DFT results

With r2SCAN, we obtain for ZrSn(111) (Cmcm) a work function of 4.25 eV.
With r2SCAN+rVV10, we obtain for a neutral Er vacancy in Er5Rh2Te2 (Cmce) (remark: 4f moments left out) a change of the net moment by a vacancy of -2.3 μB.
With r2SCAN, we obtain for CsRbGd2O4 (P-6m2) a net moment of 0.00 μB per atom.
Calculations on Ru3PtAl4 (Pmmm) with r2SCAN yield a shear modulus of 120 GPa and a Young's modulus of 305 GPa.
With HSE06, we obtain for AgBi2SbO4(TeO3)2 (P-1) a net moment of 0.00 μB per atom.
With HSE06, we obtain for ordered MgIn2Se0.5S3.5 (Cm) a theoretical band gap of 1.76 eV.
Calculations on RuAlSb (Cmce) with HSE06 yield a theoretical band gap of 0.00 eV.
In experiments on NdZnAsO (P4/nmm), the optical gap is 1.9 eV (roughly, at an unstated temperature, by optical measurement). Calculations on NdZnAsO (R-3m) with HSE06 (remark: 4f levels left out) yield a theoretical band gap of 1.60 eV.
With r2SCAN, we obtain for AgIrO2 (R-3m) an energy of formation of -0.49 eV per atom.
With r2SCAN+rVV10, we obtain for ordered Ba0.2Ca0.8Te (R-3m) a net moment of 0.00 μB per atom.
Experiment gives BeCO3 (phase not stated) a formation enthalpy of -245 kcal/mol, or -2.12 eV/atom (298.15 K). With r2SCAN+rVV10, we obtain for BeCO3 (P63/m) an energy of formation of -1.91 eV per atom.
Calculations on LaAgPb2 (P4/mmm) with r2SCAN yield a bulk modulus of 57 GPa.
With r2SCAN+rVV10, we obtain for ordered RhIn0.8Al0.2(101) (C2/m) a surface energy of 1.67 J/m².
With r2SCAN+rVV10, we obtain for Ta2BS2 (R-3m) a bulk modulus of 75 GPa.
Calculations on Li4CaGd4Mg3Si4O16F8 (P1) with r2SCAN yield a density of 4.75 g/cm³, an energy above competing phases of 21 meV/atom and a cohesive energy of 5.95 eV/atom.
With r2SCAN, we obtain for ScTiN2(10-14) (R-3m) a work function of 2.44 eV.
Calculations on Zr6GeN2Te (Pmmn) with PBEsol yield a density of 7.54 g/cm³, an energy above competing phases of 3 meV/atom and a states at Fermi level of 0.34 per eV per atom.
With HSE06, we obtain for RbLa2Ti2TaO10 (P21/c) a theoretical band gap of 4.08 eV.
With the study of doping limits (r2SCAN, against HSE06's band edges), we obtain for Cu2MgTiO4 (C2/m) a p-type doping limit above the valence-band top of 0.31 eV and a n-type doping limit below the conduction-band bottom of 0.78 eV.
Calculations on FeNbO4 (Pmma) (ion: O, by: vacancy, directions: 1) with a search for hops corrected in HSE06 (with a learned potential, which alone relaxed some or all structures) (remark: here with no correction for the supercell's size) yield a migration barrier for O by vacancies along the easiest path, by HSE06 of 0.07 eV.
With r2SCAN+rVV10, we obtain for Rb12Na5MoBi6 (P-62m) an energy of formation of -0.34 eV per atom.
Calculations on Na2Mg3Fe5O10 (P-1) with r2SCAN+U+rVV10 yield a largest atomic moment of 3.94 μB, a magnetisation of 0.00 T and a lead of parallel spins over the best other order of -37 meV per magnetic atom.
Calculations on Cs4Na3CaSbTe3 (C2/m) with HSE06 yield a theoretical band gap of 2.04 eV.
With HSE06, we obtain for RbLiO (Cmce) (element: Li) a mean binding energy of the Li of 2.82 eV, a mean voltage for removing all the Li of 2.82 V, a swelling with the Li, against the emptied crystal of -2.2 %, an energy above rivals with all the Li removed of 312 meV per atom and a theoretical band gap with all the Li removed of 2.94 eV.